Calculated properties

Compound & Space group & Functional & Result & experimental value \\
\hline
Mo$_2$CGe & P$\bar{6}$m2 & PBE & density of states within about 0.2 eV of the Fermi energy 0.438 states/eV per atom; average electron speed at the Fermi level 4.235 10⁵ m/s & - \\
YCu & Pm-3m & PBE & density of states within about 0.2 eV of the Fermi energy 0.601 states/eV per atom; average electron speed at the Fermi level 5.688 10⁵ m/s; Hill shear modulus 35.12 GPa; Young's modulus (Voigt–Reuss–Hill average) 90.21 GPa; C$_{11}$ 114.0 GPa; C$_{12}$ 47.67 GPa & C11 = 113.4 GPa (300 K, experiment quoted from Morris et al. 2004), C12 = 48.4 GPa (300 K, experiment quoted from Morris et al. 2004) \\